Computed values

Task: estimate the PET-OMAD-S (machine-learned potential) result for In2Se5 (I4/m).
Answer: bulk modulus B_0 22 GPa

Q: What does MACE-MPA-0 (machine-learned potential) give for PbSi7C2Ge6 (Imm2)?
A: The volume is 19.5 Å³ per atom.

Q: What does HISS give for lanthanum copper oxytelluride (LaCuOTe) (P4/nmm)?
A: The volume is 20.6 Å³ per atom.

Task: estimate the DFT (PBEsol) result for CsRbGeBr4 (I4mm) (+1% biaxial strain parallel to (110)).
Answer: frequency of the lowest Γ-point optical mode (negative values denote imaginary frequencies) 25.23 cm^-1

Task: estimate the DFT (PBEsol) result for Ga2B4N3P3 (C222) (remark: doubtful: the gap is so narrow that the bands may be inverted).
Answer: m_e* 0.23 m0

Q: What does HSE06+D3(BJ) give for GeSSe (Cmmm)?
A: The theoretical band gap is 2.24 eV.

Q: What does DFT (r2SCAN) give for MgMnCo2 (P4/mmm) (-2.25% biaxial strain in the (001) plane, other dimensions held)?
A: The magnetization M is 0.97 μB/atom.

Q: What does r2SCAN+D3(BJ) give for LuHBr (R-3m) (using the LuHCl cell parameters)?
A: The mean NN distance is 2.312 Å and the ⟨d⟩ from the Br site to its 6 NNs is 2.923 Å.

Q: What does DFT (PBEsol) give for MgNa2SnTe4 (I-4) (using the MgAg2SnTe4 cell parameters)?
A: The mean NN distance is 2.728 Å and the ⟨d⟩ from the Na site to its 4 NNs is 2.847 Å.

Task: estimate the r2SCAN-L result for L10 FePt (P4/mmm).
Answer: magnetization M 1.67 μB/atom
Experimentally, it has a net moment of 1.7 μB/atom.

Q: What does SevenNet-0 (machine-learned potential) give for LaYMo2N6 (Amm2) (-2.25% biaxial strain parallel to (010))?
A: The ΔE vs. the undeformed cell is 6.143 meV per atom and the mean in-plane stress (negative in compression) is -2.965 GPa.

Q: What does HISS give for AlAg2 (I4/mmm) (remark: without LO-TO splitting)?
A: The ω_max(Γ) is 210 cm^-1.